Computed values

Q: What does PET-OMat-S (machine-learned potential) give for B2 MgAu [Pm-3m] (-2.4% uniaxial strain along [001]) (remark: without LO-TO splitting)?
A: The highest Γ-point phonon frequency is 192 cm⁻¹.

Task: estimate the PBEsol result for KLiTe [No. 129] (+2% [001] uniaxial strain).
Answer: energy relative to the unstrained structure 0.674 meV per atom and uniaxial stress σ (positive in tension) 0.454 GPa

Q: What does PW91 give for InGaP2 [No. 156] ([0001] axis strained by +3.6%, remaining dimensions unchanged)?
A: The energy relative to the unstrained structure is 12.85 meV per atom and the uniaxial stress σ (positive in tension) is 4.830 GPa.

When unstrained SnS2 (berndtite, P-3m1) is measured, the band gap is 2.1 eV.
Task: estimate the HSE06@PBE result for 2H-SnS2 ((0001) in-plane biaxial strain of -1.6%).
Answer: calculated electronic band gap 2.13 eV

Q: What does PET-OMat-S (machine-learned potential) give for RhCuAg2 [P4/mmm]?
A: The c44 is 63.86 GPa, the Poisson's ratio from the Hill-averaged bulk and shear moduli is 0.358, the speed of sound (longitudinal, polycrystalline) is 4.210 km/s, the transverse acoustic velocity v_T in polycrystalline form is 1.982 km/s and the Debye temperature derived from elastic moduli is 267.4 K.

Task: estimate the r²SCAN result for ZrTa2C3 [No. 139].
Answer: ρ × λ parallel to the c axis 8.742 10⁻¹⁶ Ω m²

Q: What does PET-OMAD-S (machine-learned potential) give for B6Sb5As [Cm]?
A: The bulk modulus B is 105 GPa.

Q: What does PET-OMAD-S (machine-learned potential) give for TiMo2Al [No. 123] (remark: without LO-TO splitting)?
A: The highest Γ-point phonon frequency is 362 cm⁻¹.

Q: What does PBEsol give for Ti2CuAl [No. 139]?
A: The ρ × λ parallel to the c axis is 10.96 10⁻¹⁶ Ω m².

In the lab, unstrained GaAs (zincblende, F-43m) shows a band gap of 1.43 eV.
Task: estimate the PBE result for zinc-blende GaAs [No. 216] (-1.2% [110] uniaxial strain).
Answer: calculated E_g^dir 0.348 eV

Task: estimate the PBEsol result for MgHgS2 [P-4m2] (-1% uniaxial strain along [001]).
Answer: ⟨ε_⊥⟩ 0.398 %

As measured, Ir (Fm-3m) has a product of resistivity and mean free path of 3.8 10⁻¹⁶ Ω m² (film, 295 K, by Fuchs' model, Fuchs-Sondheimer fit of resistivity against thickness).
Task: estimate the r²SCAN result for face-centered cubic Ir (+1.2% [001] uniaxial strain).
Answer: D(E) averaged from about 0.2 eV below to about 0.2 eV above E_F 0.877 states/eV per atom, Fermi velocity averaged over the Fermi surface 8.225 10⁵ m/s, Drude plasma energy ħω_p averaged over directions 10.68 eV, Drude plasma frequency for light polarized in the basal plane 10.65 eV, intraband plasma frequency ω_p (E ∥ c) 10.75 eV and ⟨ρλ⟩ (orientational average) 3.758 10⁻¹⁶ Ω m²

Experimentally, Ti (P63/mmc) has a volume of 17.66 Å³/atom (diffraction).
Task: estimate the PBEsol result for Ti [P6/mmm].
Answer: volume 16.5 Å^3/atom

Task: estimate the GW (G₀W₀@PBE) result for TiSiC2 [No. 115].
Answer: calculated electronic band gap 1.19 eV

Task: estimate the LAK result for B2AsSb [No. 115].
Answer: calculated electronic band gap 1.29 eV

Task: estimate the r²SCAN result for NbTa2 [No. 164] (with the lattice vectors of NbMo2).
Answer: resistivity–mean free path product in the basal plane 5.176 10⁻¹⁶ Ω m² and ρ × λ parallel to the c axis 5.306 10⁻¹⁶ Ω m²

Experiment gives AlSb (F-43m) a volume of 28.86 Å³/atom (diffraction).
Task: estimate the PBE result for B3 AlSb.
Answer: volume 30.3 Å^3/atom

Q: What does PBE give for Ga2AlN3 [I-4m2]?
A: The harmonic average of the effective mass of holes over crystal directions is 0.428 mₑ.

Task: estimate the PET-OMAD-S (machine-learned potential) result for hcp Sc [P63/mmc] (-4.5% uniaxial strain along [0001], other dimensions held).
Answer: lowest zone-centre optic mode frequency (negative when imaginary) 140.5 cm⁻¹

As measured, LaH2 (Fm-3m) has a plasma energy of 3.88 eV (film, ellipsometry).
Q: What does PBEsol give for fluorite-type LaH2 [No. 225] ((001) in-plane biaxial strain of -0.5%)?
A: The D(E) averaged from about 0.2 eV below to about 0.2 eV above E_F is 0.317 states/eV per atom, the Fermi velocity averaged over the Fermi surface is 5.080 10⁵ m/s, the Drude plasma energy ħω_p averaged over directions is 3.948 eV, the Drude plasma frequency for light polarized in the basal plane is 3.968 eV, the intraband plasma frequency ω_p (E ∥ c) is 3.907 eV and the ⟨ρλ⟩ (orientational average) is 16.72 10⁻¹⁶ Ω m².

In the lab, ZnF2 (tetragonal, P42/mnm) at ambient pressure shows a = 4.703, c = 3.133 Å and a density of 4.84 g/cm³.
Q: What does PBEsol give for rutile ZnF2 [No. 136] (under 12 GPa pressure)?
A: The lattice parameter a is 4.551 angstrom, the c lattice constant is 3.082 angstrom, the theoretical density is 5.377 g/cm³, the average nearest-neighbor distance is 1.947 angstrom, the shortest bond length from F to its first coordination sphere is 1.947 angstrom and the d_max from F to its first coordination shell is 1.998 angstrom.

Q: What does PET-OMAD-S (machine-learned potential) give for SrLa3 [No. 221]?
A: The bulk modulus B is 21 GPa.

In the lab, ZnTe (F-43m) at ambient pressure shows a linear thermal expansion coefficient of 8.3 10⁻⁶/K. In the lab, ZnTe (zincblende, F-43m) at ambient pressure shows a Grüneisen parameter of 0.07 (low-temperature limit, from thermal expansion).
Q: What does PBEsol give for zinc-blende ZnTe (under 3 GPa pressure) (remark: doubtful)?
A: The mean linear expansion coefficient α at room temperature is 5.112 ppm/K and the mode-averaged Grüneisen parameter at room temperature is 0.656.

As measured, Pd (Fm-3m) at ambient pressure has a volume of 14.71 Å³/atom (diffraction).
Task: estimate the PET-OMAD-S (machine-learned potential) result for Pd [No. 225] (under 4 GPa pressure).
Answer: volume 14.3 Å^3/atom

Q: What does optB88-vdW give for delafossite CuRhO2 ((0001) in-plane biaxial strain of +0.8%)?
A: The energy relative to the unstrained structure is 0.977 meV per atom and the direction-averaged in-plane stress σ_ip (positive for tension) is 1.604 GPa.

Q: What does r²SCAN give for TaWSi4 [No. 123]?
A: The volume is 13.9 Å^3/atom.

Task: estimate the r²SCAN result for HfTaNb2N4 [P-6m2].
Answer: volume 10.8 Å^3/atom

Task: estimate the HSE06@PBE result for CaCN2 [R-3m] (+0.8% biaxial strain in the (0001) plane).
Answer: calculated E_g^dir 5.554 eV

Q: What does PBEsol give for NaTiSe2 [No. 166]?
A: The D(E) averaged from about 0.2 eV below to about 0.2 eV above E_F is 0.575 states/eV per atom, the Fermi velocity averaged over the Fermi surface is 2.856 10⁵ m/s, the DOS spin polarization near E_F is 22.72 % and the largest on-site spin moment is 0.395 Bohr magnetons.

Q: What does r²SCAN give for LiGa2Ge [No. 225] (remark: doubtful)?
A: The Fermi velocity averaged over the Fermi surface is 7.521 10⁵ m/s.

As measured, LiF (Fm-3m) has a volume of 8.17 Å³/atom (diffraction).
Q: What does PET-MAD-S 1.6 (machine-learned potential) give for B1 LiF?
A: The volume is 8.0 Å^3/atom.

Q: What does LDA give for wurtzite MgO (with the lattice vectors of ZnO)?
A: The harmonic average of the effective mass of holes over crystal directions is 1.065 mₑ.